* NaPbIrH6 (space group P3m1): WC atomic volume 11.2 Å3/atom
* A15 Mo3Al (space group #223): r2SCAN+rVV10 atomic volume 15.1 Å3/atom
* PdNiSn (space group P4/nmm): SevenNet-l3i5 (machine-learned potential) atomic volume 16.3 Å3/atom
* Nb4Co5Ir3 (space group #10): HSE12s (remark: doubtful) atomic volume 14.9 Å3/atom
* Ga5PAs4 (space group #119): hybrid DFT (HSE06) atomic volume 22.4 Å3/atom
* Zr2TaIr (space group #65): PET-MAD-S 1.6 (machine-learned potential) atomic volume 19.0 Å3/atom
* Ga3SeS (space group #10): vdW-DF3-opt2 atomic volume 20.5 Å3/atom
* In4AlN5 (space group #44): SevenNet-l3i5 (machine-learned potential) atomic volume 14.9 Å3/atom
* coesite (silica), biaxially strained by +0.5% in the (010) plane: PET-OMat-S+D3(BJ) (machine-learned potential) atomic volume 11.7 Å3/atom [measured: unstrained SiO2 (C2/c): volume 11.39 Å³/atom (diffraction)]
* Lu2Sn (space group #194): DFT (PBEsol) atomic volume 24.6 Å3/atom
* Ag4Al3 (space group #71): PET-MAD-S 1.6 (machine-learned potential) atomic volume 16.4 Å3/atom
* YPdCu2 (space group #225): DFT (r2SCAN) atomic volume 16.4 Å3/atom
* NaAg2Cl3 (space group #139): DFT (LDA) atomic volume 19.5 Å3/atom
* ZnCdGe2As4 (space group #82): DFT (PBEsol) atomic volume 23.7 Å3/atom
* TaPd2 (space group #71), under uniaxial strain of -0.75% in the [001] direction: PET-OMat-S (machine-learned potential) atomic volume 15.9 Å3/atom [measured: unstrained TaPd2 (Immm): volume 15.36 Å³/atom (diffraction)]
* YHfInGa (space group #216): DFT (PBEsol) atomic volume 21.6 Å3/atom
* MgVRh2 (space group #123): DFT (PBEsol) atomic volume 14.1 Å3/atom
* sodalite-type tetracalcium trialuminate: HSE12s atomic volume 14.6 Å3/atom [measured: volume 15.12 Å³/atom (diffraction)]
* Sr2ZnCdO2Te2 (space group #8): MACE-MPA-0+D3(BJ) (machine-learned potential) atomic volume 24.3 Å3/atom
* PtAuAl2 (space group #225): DFT (r2SCAN) atomic volume 15.1 Å3/atom
* 3R-indium monoselenide: DFT (LDA) atomic volume 28.2 Å3/atom
* Ba2CaZn (space group #35): r2SCAN+SOC atomic volume 43.0 Å3/atom
* GeTe2 (space group P41212): DFT (r2SCAN) atomic volume 35.1 Å3/atom
* B1 gallium nitride, under uniaxial strain of -2% in the [001] direction: PET-OMAD-S (machine-learned potential) atomic volume 9.4 Å3/atom [measured: unstrained GaN (P63mc): volume 11.52 Å³/atom (diffraction)]